{"compound": "(1 0 0)-oriented tetragonal ZrMoTe8 surface", "space_group": "P422", "system": "t_film = 13.1 Å", "method": "DFT-PBE", "D(E) averaged from about 0.2 eV below to about 0.2 eV above EF [states/eV per atom]": 0.651}
{"compound": "monoclinic ZrSn2S6", "space_group": "C2/m", "system": "two-dimensional crystal, 1L", "method": "DFT (LDA)", "hole effective mass (harmonic mean over directions) [mₑ]": 0.305}
{"compound": "rock-salt lead(II) selenide", "method": "DFT (LDA)", "remark": "doubtful: the gap is so narrow that the bands may be crossed or inverted", "calculated Eg [eV]": 0.02, "observed": "band gap 0.26 eV (NaCl type, at L)"}
{"compound": "hexagonal Ge3Si3N8", "space_group": "P-6", "system": "Bi(Ge) defect, 1 of 6 replaced", "method": "PET-OMat-S+D3(BJ) (machine-learned potential)", "energy of substitution [eV]": 4.97}
{"compound": "NiAs-type zirconium monotelluride", "space_group": "P63/mmc", "system": "I(Te) defect, 1 of 18 replaced", "method": "DFT-PBE", "lattice parameter along the a axis [Å]": 3.748, "length of lattice vector c [Å]": 7.937, "mean dopant–neighbour distance over the 6 closest atoms [Å]": 2.976, "change in average atomic volume [%]": 0.099}
{"compound": "rhombohedral BiSbS3", "space_group": "R3m", "system": "two-dimensional crystal, 1L", "method": "PBE+D3(BJ)", "cleaving energy [J m-2]": 0.35}
{"compound": "tetragonal Cd2SeS", "space_group": "P-4m2", "system": "neutral Vac(Se) defect (site 2 of 2), supercell size: 24 atoms", "method": "MS2", "remark": "doubtful", "calculated width of the largest electronic gap close to EF [eV]": 1.139}
{"compound": "orthorhombic Ti3VCN", "space_group": "Imm2", "method": "DFT-PBE", "lattice parameter along the a axis [Å]": 4.060, "unit-cell parameter b [Å]": 4.233, "length of lattice vector c [Å]": 8.765, "density [g/cm³]": 4.862, "mean nearest-neighbour distance [Å]": 2.032, "shortest interatomic distance [Å]": 2.002}
{"compound": "hexagonal Mg17La2", "space_group": "P63/mmc", "system": "Cd(Mg) defect (12-fold site), 1 of 34 replaced", "method": "PBE+D3(BJ)", "remark": "doubtful: it includes the strain energy of another functional's geometry", "energy of substitution [eV]": -0.33}
{"compound": "marcasite FeS2", "space_group": "Pnnm", "system": "Bi substituting for S, under +2% of biaxial strain in the (001) plane, 1 in 16", "method": "DFT-PBE", "lattice parameter along the a axis [Å]": 4.525, "unit-cell parameter b [Å]": 5.519, "length of lattice vector c [Å]": 3.416, "mean dopant–neighbour distance over the 4 closest atoms [Å]": 2.491, "change in average atomic volume [%]": 1.727}
{"compound": "CdI2-type tin(IV) selenide", "system": "two-dimensional crystal, 4L", "method": "HSE06@PBE", "calculated minimum vertical band gap [eV]": 1.478, "observed": "bulk SnSe2 (P-3m1): smallest direct gap 1.62 eV (optical measurement)"}
{"compound": "Ti2OS2", "space_group": "P-6m2", "system": "(11-20) surface, 6.7 Å film", "method": "SevenNet-l3i5 (machine-learned potential)", "surface energy [J m-2]": 1.09}
{"compound": "(1 0 0)-oriented t-zirconium dioxide surface", "system": "t_film = 7.2 Å", "method": "DFT-r2SCAN", "surface energy [J m-2]": 1.20, "observed": "ZrO2 (tetragonal, P42/nmc): mean surface energy 0.9 J/m² (powder, nanostructure, surface enthalpy, nanocrystalline, area from XRD crystallite size, oxide melt solution calorimetry)"}
{"compound": "AlN", "space_group": "F-43m", "system": "(110) surface, 4.6 Å film", "method": "DFT-PBE", "electron affinity (EA) [eV]": 3.56, "observed": "AlN (wurtzite, P63mc): electron affinity 1.9 eV (298 K)"}
{"compound": "trigonal CdPd5Au3In3Sn3", "space_group": "P31m", "system": "dopants far apart", "method": "DFT-PBEsol", "remark": "doubtful: the cell, or its vacuum, may be too small for this result", "pair interaction energy E_int (negative values indicate attraction) [eV]": 0.122}
{"compound": "trigonal InBNSb", "space_group": "P3m1", "method": "DFT-PBEsol", "lattice parameter along the a axis [Å]": 3.598, "length of lattice vector c [Å]": 6.120, "density [g/cm³]": 6.327, "mean nearest-neighbour distance [Å]": 1.892, "shortest interatomic distance [Å]": 1.524}